With PBEsol, we obtain for orthorhombic SnSi3CGe3 (Amm2) (under uniaxial strain of +1% in the [010] direction) a volume per atom of 18.4 Å^3/atom.
Calculations on MgZn2O3 (Imm2) (+1% biaxial strain in the (001) plane) with PBE yield a calculated minimum vertical band gap of 1.430 eV. Measurements on MgZn2O3 (alloy, P63mc) find a band gap of 3.99 eV (film, optical transmission).
With SevenNet-l3i5 (machine-learned potential), we obtain for cubic PbTiO3 (Pmmm initial structure) a volume per atom of 12.5 Å^3/atom. Measurements on PbTiO3 (P4mm) find a volume of 12.67 Å³/atom (158 K, diffraction).
Calculations on InGaNSb (P3m1) (+1% biaxial strain in the (0001) plane) with LDA (remark: doubtful) yield a Fermi velocity averaged over the Fermi surface of 4.115 10⁵ m/s.
With HSE06@PBE, we obtain for trigonal ordered Sn0.125Si0.875C (P3m1) (ε_biax = +0.8% in the (0001) plane) a calculated energy gap of 1.88 eV.
With r²SCANh, we obtain for In2Ga3AlAs6 (P3m1) a calculated minimum vertical band gap of 0.815 eV.
With optB88-vdW, we obtain for 2H-WTe2 (P63/mmc) a wavenumber of the lowest-lying optical phonon at the Brillouin zone centre (negative if imaginary) of 17.15 cm⁻¹.
With PET-OMat-S (machine-learned potential), we obtain for CoNi4Cu5 (P-6m2) (+3% biaxial strain in the (0001) plane) a strain-induced change in total energy of 20.50 meV per atom and a mean in-plane stress (negative in compression) of 9.130 GPa.
Calculations on trigonal Ga3P2As (P3m1) with r2SCAN yield an E_form of -0.49 eV atom⁻¹.
With PBE, we obtain for triclinic Ge2BiSbTe5 (P1) (P1 atomic arrangement with 44% mixed pairs) (remark: doubtful: it includes the strain energy of another functional's geometry) a relative energy E_rel (reference: Cm ordering) of -2.093 meV per atom.
Calculations on rhombohedral ordered GaAs0.5Sb0.5 (R3m) (same cell size and shape as Al2AsSb) with PBEsol (remark: doubtful) yield a D(E) averaged from about 0.2 eV below to about 0.2 eV above EF of 0.030 states/eV per atom.
Calculations on trigonal ordered Cd0.5Mg0.5Te (P3m1) with PBE (remark: doubtful) yield a low-frequency dielectric constant of 9.7.